Computed values

When MoAl5 (P6322) is measured, the volume is 15.43 Å³/atom (diffraction). With DFT-PBE, we obtain for intermetallic MoAl5 [P6322] a volume of 15.5 Å³/atom.
When Pt (Fm-3m) is measured, the volume is 15.09 Å³/atom (diffraction). With DFT (LDA), we obtain for face-centered cubic Pt a volume of 14.7 Å³/atom.
With DFT (LDA), we obtain for intermetallic Pt3CuAl4 [R3] a volume of 13.9 Å³/atom.
With DFT-PBE, we obtain for intermetallic Ca3Hg2 [P4/mbm] (+1.5% biaxial strain parallel to (110)) a volume of 31.4 Å³/atom.